DFT results

Crystal, Space group, Case, Functional, Remark, Result, lab value
orthorhombic ordered RbLiTe0.5Se0.5, "Imma, No. 74", uniaxial strain ε = -1% along [001], HSE06, -, theoretical electronic band gap 3.10 eV, -
tetragonal Sb4AlNAs4, "I-4, No. 82", uniaxial strain ε = -1% along [110], LDA, -, N(E) within ~0.2 eV of EF 0.151 states/eV per atom, -
rhombohedral Al-Zn compound AlZn3, "R-3m, No. 166", +1.5% equibiaxial strain in (0001), r2SCAN, "doubtful: the k-mesh, or the interpolation on it, may be too coarse", total energy per atom referenced to zero strain 3.257 meV atom⁻¹; ⟨σ∥⟩ (tension positive) 1.547 GPa, -
triclinic ordered VOI0.5Br1.5, "P1, No. 1", -, r2SCAN, -, net magnetization 0.25 μB/atom, -
HfNbC2, P4/mmm, -, PET-OMAD-S (machine-learned potential), -, B0 254 GPa, -
trigonal Cd2HgSSe2, "P3m1, No. 156", keeping the HgZn2SSe2 lattice, HSE06, -, theoretical minimum direct band gap 1.098 eV, -
rhombohedral ordered In0.4Al0.6As, "R3m, No. 160", -, PBEsol, -, CBM effective mass 0.06 mₑ, -
hexagonal diamond Si, -, +1% equibiaxial strain in (11-20), SCC-DFTB (tight binding), without LO-TO splitting, top zone-centre optical mode 505 cm^-1, "unstrained Si (4-layer polytype, P63/mmc): highest zone-centre phonon 516 cm⁻¹ (powder, Raman at room temperature)"
rhombohedral ordered MgS0.5Te0.5, "R-3m, No. 166", -, PBEsol on HSE06 bands + spin-orbit coupling, -, "isotropically averaged electron mobility μe at 300 K 164.4 cm²/Vs; basal-plane electron mobility at 300 K 168.2 cm²/Vs; c-axis electron mobility at 300 K 156.8 cm²/Vs; 300 K hole mobility μp, avg. over crystal directions 68.75 cm²/Vs; hole mobility perpendicular to the c axis at 300 K 99.54 cm²/Vs; hole mobility parallel to c at T = 300 K 7.175 cm²/Vs", -
hexagonal Y-Sc-Al compound Y2ScAl6, "P6/mmm, No. 191", -, HSE06, -, N(E) within ~0.2 eV of EF 0.306 states/eV per atom, -
full-Heusler GaMnCo2, -, -2% equibiaxial strain in (111), r²SCAN+SOC, -, net magnetization 1.07 μB/atom, "unstrained GaMnCo2 (L21, Fm-3m): saturation moment per atom 1.01 μB (spontaneous magnetisation at 4.2 or 5 K)"
orthorhombic ZrGeO4, "Cmmm, No. 65", -0.75% equibiaxial strain in (001), r2SCAN, -, total energy per atom referenced to zero strain 1.745 meV atom⁻¹; ⟨σ∥⟩ (tension positive) -3.012 GPa, -
monoclinic GeTiO4, "Cc, No. 9", -1% equibiaxial strain in (100), SevenNet-0 (machine-learned potential), -, lowest ω_opt(Γ) (< 0 if imaginary) 24.26 cm^-1, -
SnSiO4, C2221, -, PBEsol, -, enthalpy of formation -2.08 eV atom⁻¹, -
cubic Ti-Ni compound TiNi2, "Fd-3m, No. 227", -, SevenNet-0 (machine-learned potential), -, isotropic aggregate VP 5.908 km/s; isotropic aggregate VS 2.922 km/s; θD from the mean sound velocity 418.7 K, -
tetragonal Ru2LaSiAs, "I4mm, No. 107", under 6 GPa, MS-PBEl, -, N(E) within ~0.2 eV of EF 0.409 states/eV per atom, -